Calculated properties

## rhombohedral Pt2Ag3 in R-3m
HSE results
cell volume per atom: 16.3 Å^3/atom

## AuPdSn in F-43m
HSE results
cell volume per atom: 20.9 Å^3/atom

## rhombohedral LiCdTeI in R3m
LDA results
remark: without LO-TO splitting
highest Γ-point phonon frequency: 343 cm^-1

## delafossite silver aluminum oxide in R-3m
BLYP results
theoretical band gap: 1.60 eV
observed: band gap 3.2 eV (3-layer polytype, powder, diffuse reflectance)

## PdAgCu in P3m1
EAM (force field) results
minimum optical phonon frequency ω_min at the Γ point (imaginary modes negative): 66.20 cm^-1

## CaCuO2 in P4/mmm, -1.5% uniaxial strain along [110]
PET-MAD-S 1.6 (machine-learned potential) results
minimum optical phonon frequency ω_min at the Γ point (imaginary modes negative): 109.4 cm^-1

## monoclinic MgHgO2 in C2/c
HSE results
average distance from Mg to its 6 nearest neighbors: 2.145 angstrom

## monoclinic Zn3Al in C2/m, -2% (010) biaxial strain
HSE results
theoretical band gap: 0.00 eV

## monoclinic La4AlGa3 in Cm, +1% (001) biaxial strain
r²SCAN results
cell volume per atom: 28.8 Å^3/atom

## HfRhPt in P63/mmc
GGA-PBEsol results
in-plane ρλ product: 18.95 10⁻¹⁶ Ω m²
ρ0λ along c: 10.29 10⁻¹⁶ Ω m²
νH: 0.386
longitudinal wave speed cL in a polycrystal: 4.269 km/s
shear sound speed (polycrystalline): 1.837 km/s
θD from elastic constants: 245.1 K

## hexagonal ZrAuZn4 in P6/mmm, +0.8% (11-20) biaxial strain
HSE12s+SOC results
theoretical band gap: 0.00 eV

## tetragonal BaSrLi in I4mm
r²SCAN results
ΔEf: 0.02 eV per atom